Calculated properties

When InSn [No. 221] is calculated with r2SCAN (remark: without LO-TO splitting), the maximum zone-center phonon frequency (no LO-TO splitting) is 78 cm-1. When Au₂SrZn₂Zr [No. 164] is calculated with PET-OMAD-S (machine-learned potential) (remark: without LO-TO splitting), the maximum zone-center phonon frequency (no LO-TO splitting) is 196 cm-1. We ran PBEsol on Al₂As₃Ga [No. 20] and found that its calculated band gap is 1.34 eV. When CrB-type BTa (under +1.5% shear between [100] and [010]) is calculated with HSE06, the lowest q = 0 optical phonon frequency ν_opt (minus sign if imaginary) is 165.4 cm-1. We ran r2SCAN on Cs₂IN₃ [No. 127] and found that its static k value is 6.1. When C₄Ta₂VW [No. 65] is calculated with OFR2, the electronic DOS in a window of about ±0.2 eV centered on the Fermi energy is 0.449 states/eV per atom. When HfSn₂ [No. 140] is calculated with r2SCAN (remark: without LO-TO splitting), the maximum zone-center phonon frequency (no LO-TO splitting) is 199 cm-1. We ran SCAN+rVV10 on AlBGaP₃ [No. 156] and found that its mean atomic volume is 17.3 A^3/atom. When Cu₄MgY [No. 216] is calculated with r2SCAN, the E_form is -0.23 eV/atom. We ran PBEsol on Ti2Co3NiAl6 [I4mm] and found that its polycrystalline longitudinal sound velocity is 7.236 km s⁻¹, its transverse sound velocity vt of the polycrystalline aggregate is 4.158 km s⁻¹ and its θD from elastic constants is 587.5 K. We ran SevenNet-0 (machine-learned potential) on RbAlS2 [Ama2] and found that its mean atomic volume is 33.4 A^3/atom. We ran LDA on Hf₂Se [No. 194] and found that its mean atomic volume is 19.8 A^3/atom. We ran HSE12s on HgTi₈ [No. 139] and found that its electronic DOS in a window of about ±0.2 eV centered on the Fermi energy is 0.669 states/eV per atom. We ran HSE06 on Mg₂Pb₃S₃Se₂ [No. 166] ((101̄0) plane strained biaxially by +1%) and found that its out-of-plane strain normal to (101̄0) is -0.882 %. We ran PBEsol on Ba2IrCu [R3m] and found that its electronic DOS in a window of about ±0.2 eV centered on the Fermi energy is 0.456 states/eV per atom, its ⟨vF⟩ is 2.977 10⁵ m/s, its G_Hill is 8.35 GPa, its E_VRH is 22.42 GPa, its C11 is 71.50 GPa and its C12 is 35.29 GPa. When In2GaAsPSb [Cm] (+1.12% shear strain between [100] and [010]) is calculated with HISS, the calculated band gap is 0.88 eV. We ran HSE06 on FeIrSi2 [P4/mmm] and found that its calculated band gap is 0.00 eV. We ran PBEsol on NaAgNb6O16 [C2] and found that its calculated band gap is 1.65 eV. When rock-salt GaN (+2% [001] uniaxial strain) is calculated with r2SCAN, the energy difference ΔE with respect to the unstrained lattice is 2.841 meV/atom and the uniaxial stress σ (positive in tension) is 4.699 GPa. When γ-O₂Te is calculated with N12 (remark: without LO-TO splitting), the maximum zone-center phonon frequency (no LO-TO splitting) is 805 cm-1. In the lab, O2Te (P43212) shows a highest zone-centre phonon of 786 cm⁻¹ (single crystal, 85 K, Raman scattering). When Ir₅Ni [No. 123] is calculated with PBEsol, the mean atomic volume is 13.5 A^3/atom. We ran PBEsol on Ag₃FO₄S [No. 215] (-2% [110] uniaxial strain) and found that its mean atomic volume is 13.6 A^3/atom. When N₆PSbZn₄ [No. 8] is calculated with MACE-MPA-0 (machine-learned potential), the E_form is -0.14 eV/atom. When ErPPt [No. 216] is calculated with WC, the net spin moment is 0.93 Bohr magnetons per atom.